First-principles data

PET-OMat-S (machine-learned potential) gives Al8Ni3CoFe4 in Pm-3m a ΔH_f of -0.50 eV per atom. PBE+D3(BJ) gives an ultrathin sheet of YLaTe6 in Amm2 (1-layer slab) an average distance from each atom to its closest neighbor of 3.134 Å, a distance between the outermost atomic planes of 9.261 Å and a cell parameter a of 4.340 Å. HSE06@PBE predicts that Al2Ga2InAs2P3 in Cm has a calculated band gap of 2.00 eV. RPBE predicts that the (100) surface of RuSeTe in Pmn21 (9.9 Å film) has an IP of 4.58 eV. vdW-DF-C09 gives InAl3C3 in P-6m2 a mean density of states in a window of roughly ±0.4 eV centred on E_F of 0.258 states/eV per atom. PET-MAD-S 1.6 (machine-learned potential) gives Pd substituting for Ru in RuNiSi4 in P4/mmm (1 in 4) a substitution energy E_sub of 0.36 eV. PBE predicts that a (110) slab of fcc cobalt metal (6.1-Å-thick slab) has a mean density of states in a window of roughly ±0.2 eV centred on E_F of 1.162 states/eV per atom, a spin polarization near the Fermi level of -75.85 % and a maximum spin magnetic moment on a single atom of 1.841 μ_B. r²SCAN gives TlAgSe in Pnma a cell parameter a of 8.419 Å, a unit cell dimension b of 4.668 Å, a unit-cell edge length c of 7.562 Å, a volumetric mass density of 8.744 g cm⁻³, an average distance from each atom to its closest neighbor of 2.863 Å and a smallest interatomic separation of 2.670 Å. Experimentally, it has a = 7.476, b = 4.638, c = 8.69 Å (on the paper's own axes) and a density of 8.93 g/cm³ (TiNiSi type, X-ray diffraction).